DFT results

IrSbTe in Pca21 was studied in GGA-PBEsol, where its theoretical electronic band gap equals 0.4 eV. the scandium phosphate (100) surface in I-4 (5.7-Å-thick slab) was studied in PBE0, where its theoretical electronic band gap equals 7.3 eV. Measurements on bulk ScPO4 (I41/amd) find a band gap of 7.2 eV. Pb2Al3GaO8 in P1 was studied in PBE0@PBE, where its theoretical electronic band gap equals 6.0 eV. Within LDA, TiNbO4 in Cm is found to have a theoretical electronic band gap of 0.0 eV. the CoNiCu2Al6 (11-20) surface in P3m1 (8.1-Å-thick slab) was studied in LDA, where its theoretical electronic band gap equals 0.0 eV. The (11-20) surface of LiCuHBr in R3m (7.5 Å film) was studied in HSE03, where its theoretical electronic band gap equals 3.7 eV. Within HSE06@PBE, the (100) surface of monoclinic GaAlO3 in C2/m (17.5 Å film) is found to have a theoretical electronic band gap of 5.0 eV. In the lab, GaAlO3 (alloy, R-3c) shows a band gap of 6.45 eV (film, XPS energy-loss onset). Within GGA-PBE, the KNaSe (100) surface in Pnma (8.1-Å-thick slab) is found to have a theoretical electronic band gap of 1.7 eV. The (001) surface of LaNbO4 in I41/a (8.8 Å film) was studied in GGA-PBE, where its theoretical electronic band gap equals 3.9 eV. Experiment gives LaNbO4 (C2/c) an optical gap of 4.35 eV (from a fit that allows for excitons, at an unstated temperature, by diffuse reflectance, on a powder). ilmenite cadmium metastannate was studied in HSE06@PBE, where its theoretical electronic band gap equals 2.4 eV. When it is measured, the band gap is 3.07 eV (ilmenite). Within HSE06@PBE, HfSSe in Cm is found to have a theoretical electronic band gap of 1.5 eV. rutile TiO2 in P42/mnm was studied in HSE, where its theoretical electronic band gap equals 3.3 eV. When it is measured, the band gap is 3.03 eV (rutile). Within HSE06@PBE, Ge2SSe in Pmc2_1 is found to have a theoretical electronic band gap of 1.4 eV. In the lab, Ge2SSe (alloy, Pnma) shows a band gap of 1.28 eV (optical absorption). the molybdenum diphosphide (010) surface in Cmc2_1 (16.7-Å-thick slab) was studied in GGA-PBE, where its theoretical electronic band gap equals 0.0 eV. Measurements on bulk MoP2 (orthorhombic Cmc21) find a band gap of 0 eV (metallic, no gap). A (10-10)-oriented film of zinc oxide (thickness t ≈ 11 Å) was studied in HSE06@PBE, where its theoretical electronic band gap equals 2.5 eV. Within PBEsol+D3(BJ), Cd2Zn4S3Se3 in Cm is found to have a theoretical electronic band gap of 1.0 eV. Within HSE06@PBE, a sheet of BiSbSe2Te in R3m (2 layers) is found to have a theoretical electronic band gap of 0.9 eV. In experiments on bulk BiSbSe2Te (phase not stated), the band gap is 0.3 eV (single crystal, approximate, bulk gap of topological insulator). Within GGA-PBE, the K2NaAlAs2 (010) surface in Ibam (7.6-Å-thick slab) is found to have a theoretical electronic band gap of 0.6 eV. Mg3CdSSeTe2 in Pmm2 was studied in GGA-PBEsol, where its theoretical electronic band gap equals 1.5 eV. Within PBE+D4, the In3P2As (100) surface in I-4m2 (8.4-Å-thick slab) is found to have a theoretical electronic band gap of 1.1 eV. Within GGA-PBEsol, the anatase hafnium oxide (110) surface in I4_1/amd (5.6-Å-thick slab) (remark: doubtful) is found to have a theoretical electronic band gap of 3.9 eV. Experimentally, bulk HfO2 (amorphous) has a band gap of 5.7 eV (electron energy loss spectroscopy). Within GGA-PBEsol, Ru9Hg3BC2 in P-3m1 is found to have a theoretical electronic band gap of 0.0 eV. Within GGA-PBE, Sc2In2AlGaN6 in Pm is found to have a theoretical electronic band gap of 1.6 eV. Hf4AgIn in C2/m was studied in rSCAN, where its theoretical electronic band gap equals 0.0 eV. Within GGA-PBEsol, the RuNiGe2 (100) surface in P2_1 (4.7-Å-thick slab) is found to have a theoretical electronic band gap of 0.0 eV. NbWSe4 in Pmmn was studied in PBE+D3(BJ), where its theoretical electronic band gap equals 0.0 eV. Within r²SCAN, Sn2Pb2SeS3 in P4/mmm is found to have a theoretical electronic band gap of 0.0 eV. Within HSEsol, TaNb2N3 in R32 (remark: doubtful: the step to a band edge, which was taken from another method's bands, may not hold here) is found to have a theoretical electronic band gap of 0.0 eV. Within GGA-PBEsol, the Co2AgCu (010) surface in Cm (7.7-Å-thick slab) is found to have a theoretical electronic band gap of 0.0 eV. α-LiFeO2-type lithium indium oxide was studied in TPSS, where its theoretical electronic band gap equals 2.0 eV. In experiments on it, the optical gap is 4.0 eV (from a Tauc plot, at an unstated temperature, by diffuse reflectance, on a powder). Within HSE06@PBE, a 2D sheet of 2H-molybdenum ditelluride (thickness 1 layer) is found to have a theoretical electronic band gap of 1.6 eV. Measurements on MoTe2 (P63/mmc) find an optical gap of 1.1 eV (monolayer, direct). the SrSnN2 (100) surface in P4/nmm (4.0-Å-thick slab) was studied in HSE03, where its theoretical electronic band gap equals 1.1 eV.